Calculated properties

r²SCAN gives Na2ZnSiS4 in I-4 a volume of 22.0 Å³ per atom.

r²SCAN+rVV10 predicts that SrNiSnN in No. 129 has a volume of 18.2 Å³ per atom.

HSE06 predicts that CaAl2TiO6 in No. 148 (remark: doubtful) has a hole effective mass mh* harmonically averaged over directions of 1.008 m_0.

PBEsol predicts that ordered Rb0.5Cs0.5ScS2 in No. 187 has a volume of 24.1 Å³ per atom.

PBEsol gives LuCuSi in No. 186 a ΔHf of -0.68 eV atom⁻¹.

PBEsol gives ordered PbS0.5Te0.5 in No. 166 a volume of 29.3 Å³ per atom.

r²SCAN gives TaRuCo in P63/mmc a calculated bandgap of 0.00 eV.

LDA predicts that Sc2HfCu2 in No. 164 has a volume of 18.1 Å³ per atom.

MACE-MPA-0+D3(BJ) (machine-learned potential) gives ordered AlSe0.5S0.5 in No. 156 (in the Ga2SeS lattice) (remark: without LO-TO splitting) a highest optical phonon frequency at Γ of 418 cm⁻¹.

r²SCAN gives BaWSe4 in I41/a a volume of 32.7 Å³ per atom.

PBEsol predicts that Ba2AsCl in No. 166 (in the Ba2PCl lattice) (remark: without LO-TO splitting) has a highest optical phonon frequency at Γ of 157 cm⁻¹.

PBEsol gives Mg2Cd4S3Se3 in P3m1 (-1% biaxial strain in the (0001) plane) a strain energy of 1.388 meV/atom and an average in-plane stress (tensile positive) of -0.866 GPa.

r²SCAN+D3(BJ) predicts that CS2 in No. 64 (at a pressure of 1.5 GPa) has a volume of 22.4 Å³ per atom.

HSE06 gives monoclinic ZrMo2O8 in No. 15 (-0.8% uniaxial deformation along [010]) a calculated bandgap of 4.36 eV.

PET-MAD-S 1.6+D3(BJ) (machine-learned potential) gives ordered Mg0.5Zn0.5Te in No. 122 a ΔHf of -0.80 eV atom⁻¹.

PBEsol gives Nb2VCN2 in No. 38 a volume of 10.1 Å³ per atom.

r²SCAN gives Nb2CSb in No. 166 a volume of 16.2 Å³ per atom.

RPA@r²SCAN gives W3N2 in No. 166 a ΔHf of 0.10 eV atom⁻¹.

r²SCAN gives Cu2SiSeS3 in No. 1 a calculated density of 4.016 g/cm3, an average nearest-neighbour interatomic distance of 2.189 Å, an a of 5.063 Å, a b lattice parameter of 5.122 Å, a unit-cell parameter c of 6.312 Å and an average distance from the Cu site to its 4 nearest neighbors of 2.287 Å.

PBEsol predicts that Mg4ZnO5 in C2/m has a hole effective mass mh* harmonically averaged over directions of 1.216 m_0, a G_VRH of 112.2 GPa, a Young's modulus (Voigt–Reuss–Hill average) of 274.6 GPa, a Poisson's ratio from the Hill-averaged bulk and shear moduli of 0.224 and a longitudinal sound velocity vl (polycrystalline) of 8.582 km s⁻¹.

PBEsol predicts that Ga4NP2Sb in No. 160 (in the Ga4NP2As lattice) has an average DOS within approximately ±0.2 eV of the Fermi level of 0.165 states/eV per atom.

r²SCAN gives Ir3RhP4S4 in No. 146 a hole effective mass mh* harmonically averaged over directions of 0.535 m_0, a maximum phonon frequency at Γ (simulation cell) of 471.9 cm⁻¹ and a mixing energy relative to IrPS and RhPS in the P213 structure of -0.421 meV/atom.

SOGGA gives Pb2Hg2Zn3Te7 in R3m a volume of 33.9 Å³ per atom.

PET-MAD-S 1.6 (machine-learned potential) predicts that CuO in P42/mmc (-2.4% uniaxial strain along [100], other dimensions held) has a lowest optical phonon frequency at Γ (imaginary shown as negative) of 166.7 cm⁻¹.

HSE06 predicts that ordered Sn0.1Ge0.3Si0.6 in No. 44 (+1.5% (100) biaxial strain) has a calculated minimum direct energy gap of 0.543 eV, a strain energy of 5.828 meV/atom and an average in-plane stress (tensile positive) of 2.759 GPa.

HSE06 gives HgSiF6 in No. 148 a calculated minimum direct energy gap of 5.564 eV, a G_VRH of 13.92 GPa, a Young's modulus (Voigt–Reuss–Hill average) of 33.80 GPa, an elastic stiffness c11 of 34.45 GPa, an elastic stiffness c12 of 1.02 GPa and an elastic stiffness c13 of 18.11 GPa.

PBEsol predicts that Au2SiSb in No. 160 (in the Au2GaSb lattice) has a calculated bandgap of 0.00 eV.

Experiment gives Si (Fd-3m) a volume of 20.02 Å³/atom (diffraction). PET-OMat-S (machine-learned potential) predicts that Si in No. 12 has a volume of 21.2 Å³ per atom.

sX-LDA gives ordered In0.6Al0.4P0.8As0.2 in No. 160 a calculated bandgap of 1.41 eV.

optB88-vdW predicts that Ag2CdPbTe4 in No. 121 has an average DOS within approximately ±0.2 eV of the Fermi level of 0.278 states/eV per atom.

PET-MAD-S 1.6 (machine-learned potential) gives AlCd in No. 164 (2/2 superlattice) a volume of 19.3 Å³ per atom.

LDA predicts that MgScNi4 in No. 216 has a volume of 12.4 Å³ per atom.